First-principles data

1. LaYMn2O6 in P-3m1: PBE+U net magnetization 0.80 μB/atom
2. hexagonal Cr1 Nb3 S6 in No. 182, (10-10) in-plane biaxial strain of +0.5%: DFT-PBEsol (remark: doubtful) net magnetization 0.30 μB/atom [lab value: unstrained Cr1 Nb3 S6 (sqrt3 x sqrt3 Cr-intercalated 2H-NbS2, P6322): saturation moment per atom = 0.268 μB (single crystal, 2 K, M(H) magnetometry)]
3. rhombohedral Fe2 Mg1 Sc1 Y4 in No. 166, with the lattice vectors of MgY4ScOs2: optB88-vdW net magnetization 0.24 μB/atom
4. monoclinic Cd1 Fe1 Se2 in No. 8, under +1.5% shear between [001] and [010]: DFT-PBEsol net magnetization 0.00 μB/atom
5. Br4 Co1 Ni1, 2D sheet, under an in-plane biaxial strain of +1.5%: WC net magnetization 0.83 μB/atom
6. L12 Ni3Pt: WC net magnetization 0.64 μB/atom [lab value: saturation moment per atom = 0.415 μB (Cu3Au type, 0 K, ordered state)]
7. monoclinic Co1 Cu1 in No. 12: LAK net magnetization 0.89 μB/atom
8. L12 Pt3Mn in No. 221: DFT-r2SCAN net magnetization 1.16 μB/atom [lab value: net moment = 1.01 μB/atom (give or take 0.08, on a bulk sample)]
9. tetragonal Mo1 O6 Sr2 Ti1 in No. 87, -4.5% strain applied along the [100] axis: DFT-PBE net magnetization 0.00 μB/atom
10. TaCo in P-6m2: DFT-PBE (remark: doubtful) net magnetization 0.44 μB/atom
11. tetragonal Co4 Fe5 Pd1 in No. 123: DFT-PBEsol net magnetization 2.09 μB/atom
12. tetragonal As2 Ca1 Co1 Ni1 in No. 119: DFT-PBEsol net magnetization 0.17 μB/atom
13. monoclinic Br1 Cl1 V1 in No. 8: DFT (LDA) net magnetization 0.00 μB/atom
14. monoclinic Ag1 Fe1 Li1 Te2 in No. 12: DFT-PBEsol (remark: not the ground state) net magnetization 0.63 μB/atom
15. Ag2MnSn2F14 in C2/m: PBE+U net magnetization 0.26 μB/atom
16. cubic CuCr2O4: WC net magnetization 0.71 μB/atom [lab value: CuCr2O4 (tetragonally distorted normal spinel, I41/amd): saturation moment per atom = 0.071 μB (approximate value)]